| formula | space group | theory | mean atomic volume [Å3/atom] | measured |
|---|---|---|---|---|
| potassium manganese trifluoride | Imma | r2SCAN+U | 15 | KMnF3 (Pm-3m): volume 14.70 Å³/atom (298 K, diffraction) |